According to rev-vdW-DF2, NaY2AgSe4 [P2/m] (-1% uniaxial strain along [010]) has a theoretical min. direct gap of 1.880 eV.
At the HSE06 level, Mg2CdZnSe4 [P3m1] shows a theoretical min. direct gap of 2.354 eV.
At the HSE06 level, TeO2 [C2] shows a theoretical min. direct gap of 4.003 eV. Experiment gives TeO2 (alpha-TeO2 (paratellurite), P41212) a smallest direct gap of 3.79 eV (powder, diffuse reflectance spectroscopy).
At the HSE06 level, InGa2Al3As6 [P3m1] (+1.5% biaxial strain in the (0001) plane) shows a theoretical min. direct gap of 1.188 eV, an E_strain of 5.273 meV/atom and an average in-plane stress (tensile positive) of 2.308 GPa.